First-principles data

orthorhombic SnMg2O4 (Pbam, orthorhombic); PBE (remark: doubtful: it includes the strain energy of another functional's geometry); formation energy per atom -2.0 eV per atom
KMgAs (P4/nmm), (100) surface, 11.4 Å film; PBE; electron affinity 2.8 eV
Al2AsP (P-4m2), neutral As vacancy, 32-atom cell, from the pure elements; PBE; formation energy 3.8 eV
orthorhombic GaSc2N3 (Cmc2_1, orthorhombic), (1 0 0) slab, 16.1 Å thick layer; PBEsol; E_surf 1.6 J/m2
monoclinic WZnO4; PBE; cell parameter a 4.738 Å; unit-cell edge length b 5.819 Å; cell length c 4.979 Å; vs experiment: a = 4.699, b = 5.729, c = 4.937 Å (single crystal, 293 K, single-crystal X-ray diffraction, on the paper's own axes)
triclinic ordered Hf0.5Ti0.5VO4 (P1, triclinic); AM05; DOS within ~0.4 eV of EF 0.409 states/eV per atom; spin polarization near the Fermi level 93.44 %; largest atomic spin magnetic moment 0.760 μ_B
tetragonal NbK3O8 (I-42m, tetragonal), neutral K-site vacancy (8-fold site), supercell of 24 atoms; r2SCAN; net μ_spin per cell 0.999 μ_B; largest atomic spin magnetic moment 0.108 μ_B
cubic Ga4PN3 (P-43m, cubic); PBEsol; crystallographic density Dx 5.479 g/cm³; average nearest-neighbor distance 2.032 Å; cell parameter a 4.742 Å; mean P–neighbor distance (4 nearest neighbors) 2.214 Å; mean N–neighbor distance (4 nearest neighbors) 2.006 Å
trigonal Ta6C2N (P312, trigonal); PET-MAD-S 1.6 (machine-learned potential); Hill-averaged shear modulus GH 130.5 GPa; VRH-averaged elastic modulus E 335.4 GPa; highest Γ-point phonon frequency of the simulation cell 670.6 cm⁻¹; ΔH_mix relative to Ta2N (P-31m) and Ta2C (P-31m) -7.852 meV/atom; ν_VRH 0.285; longitudinal wave velocity of the polycrystalline aggregate 5.335 km/s
trigonal V2C (P-3m1, trigonal), (10-10) slab, 12.4 Å thick layer; PBEsol; average nearest-neighbor distance 1.985 Å; film thickness (nucleus to nucleus) 11.01 Å; separation of the closest pair of atoms 1.939 Å
rutile-type MoO2, (0 0 1) slab, 4.0 Å thick layer; rVV10; electron work function 3.7 eV; vs experiment: MoO2 (P21/c): work function 5.9 eV (photoemission spectroscopy)
beta-TaNO; PBEsol; formation energy per atom -2.0 eV per atom